DFT results

rVV10 run on Pb4H8N2S2 (C2/c, monoclinic) (remark: without LO-TO splitting) finished: highest phonon wavenumber at q = 0 (without LO–TO splitting) = 3245 cm^-1
HSE06+D3 run on C12H10Cl2HgN2O4 (P-1), at 2 GPa finished: cell length a = 3.687 Å, b lattice parameter = 6.201 Å, lattice parameter c = 14.24 Å, calculated density = 2.722 g/cm3, average nearest-neighbor distance = 1.263 Å, shortest N nearest-neighbour distance = 1.323 Å [experiment: C12H10Cl2HgN2O4 (P-1): a = 3.83, b = 6.563, c = 14.583 Å (single crystal, 298 K, single-crystal X-ray diffraction, on the paper's own axes)]